Na2SrSiS3Se (P1) (on the lattice of SrAg2SiS3Se) was studied in r2SCAN, where its lowest optical phonon at the zone centre (negative if imaginary) equals 22.44 cm⁻¹.

In the lab, unstrained CdS (wurtzite, P63mc) shows a band gap of 2.42 eV (at Γ). NaCl-type cadmium sulfide (+2% biaxial strain in the (111) plane) was studied in SCAN0, where its calculated smallest direct gap equals 3.382 eV.

Rb2CaMgF6 (Fm-3m) (at 4.5 GPa) was studied in r2SCAN, where its volume equals 14.4 Å³ per atom.

Within LDA, AlSc3N (P6_3/mmc) is found to have an energy of formation of -1.20 eV per atom.

Within HSE06, Sn3Pt3ScLu2Li3 (Imm2) is found to have a calculated smallest direct gap of 1.082 eV.

MgNi2Ga (P4/mmm) was studied in PBEsol, where its bulk modulus equals 135 GPa.

Within HSE06, GeHfO4 (Cmmm) is found to have a calculated band gap of 3.35 eV.

Within HSE06, Ga3N2As (P63mc) is found to have a calculated band gap of 0.00 eV.

Within PBEsol, Al2MgSe4 (Cccm) is found to have an energy of formation of -0.85 eV per atom.

Within SOGGA, YLaS2 (R-3m) is found to have a density of states within about 0.2 eV of the Fermi level of 0.512 states/eV per atom, a mean Fermi velocity of 6.331 10⁵ m/s, a Drude plasma energy (mean over directions) of 5.626 eV, a Drude plasma energy (in the basal plane) of 5.530 eV, a Drude plasma energy (along c) of 5.814 eV and a resistivity times mean free path, ρλ (mean over directions) of 12.21 10⁻¹⁶ Ω m².

Within HSE06, PbZrO3 (R-3c) (on the lattice of BaZrO3) (remark: doubtful: two programs disagree under PBEsol) is found to have a mean distance to the nearest neighbour of 2.223 Å.

Hg2Cd2SeS2Te (Pm) (-1% uniaxial strain along [010]) was studied in Stillinger-Weber (force field), where its energy relative to the unstrained cell equals 0.514 meV/atom and its uniaxial stress, positive in tension equals -0.607 GPa.

Within AM05, NiCaSiGe2 (I4mm) is found to have a volume of 17.2 Å³ per atom.

CsScGeBr6 (P312) (+4.5% shear strain between [11-20] and [0001]) was studied in PET-OMAD-S (machine-learned potential), where its energy relative to the unstrained cell equals 1.158 meV/atom and its shear stress equals 0.204 GPa.

Within r2SCAN, MnLa3Sb (P4mm) (remark: doubtful) is found to have a mean distance to the nearest neighbour of 2.665 Å.

Ti4S5 (I4/m) was studied in r2SCAN, where its volume equals 16.5 Å³ per atom.

Within PBEsol, digallium pentatelluride (I4/m) is found to have a volume of 29.9 Å³ per atom.

NiYP2 (I-4m2) was studied in r2SCAN, where its lowest optical phonon at the zone centre (negative if imaginary) equals 172.3 cm⁻¹.

Hf3SrBaS8 (Cm) was studied in r2SCAN, where its static permittivity equals 17.8.

Al4GaInP2Sb4 (Cm) was studied in PET-OMat-S (machine-learned potential), where its volume equals 27.7 Å³ per atom.

Tl3TeBr (C2/m) (+3% biaxial strain in the (100) plane, other dimensions held) was studied in SevenNet-l3i5 (machine-learned potential), where its lowest optical phonon at the zone centre (negative if imaginary) equals 12.44 cm⁻¹.

When LiBaF3 (Pm-3m) is measured, the optical gap is 10.08 eV (single crystal, VUV absorption edge). cubic perovskite lithium barium fluoride was studied in LDA, where its calculated smallest direct gap equals 6.560 eV.

Within N12, Cs6OTe2 (Fm-3m) is found to have a mean electron mass of 0.29 electron masses.

Within PET-OMAD-S (machine-learned potential), Ti2MoAl5 (I4/mmm) (remark: without LO-TO splitting) is found to have a top optical phonon of 340 cm⁻¹.

Within r2SCAN, In2GeS (R-3m) is found to have a calculated band gap of 0.00 eV.

Measurements on ZrSe2 (P-3m1) find a band gap of 1.1 eV (1T). CdI2-type zirconium diselenide was studied in r2SCAN+D3(BJ), where its calculated band gap equals 0.60 eV.

Ga2AgCa3 (P4/mmm) was studied in PBEsol, where its bulk modulus equals 42 GPa.

Within r2SCAN+SOC, yttrium(III) selenide (R-3c) is found to have a calculated band gap of 2.28 eV.

ZrHfS2Te2 (P3m1) was studied in optB88-vdW, where its bulk modulus equals 31 GPa.

AlIn2NSb2 (P3m1) was studied in HSE06 (remark: without LO-TO splitting), where its top optical phonon equals 696 cm⁻¹.

GaZn2Ca3 (P4/mmm) was studied in r2SCAN, where its lattice constant a equals 3.627 Å, its lattice constant c equals 11.10 Å, its density equals 3.647 g/cm³, its mean distance to the nearest neighbour equals 3.156 Å, its shortest distance from Ga to its first shell of neighbours equals 3.163 Å and its longest distance from Ga to its first shell of neighbours equals 3.163 Å.

InAl2Y6Cd3 (Immm) was studied in HSE12s, where its volume equals 25.5 Å³ per atom.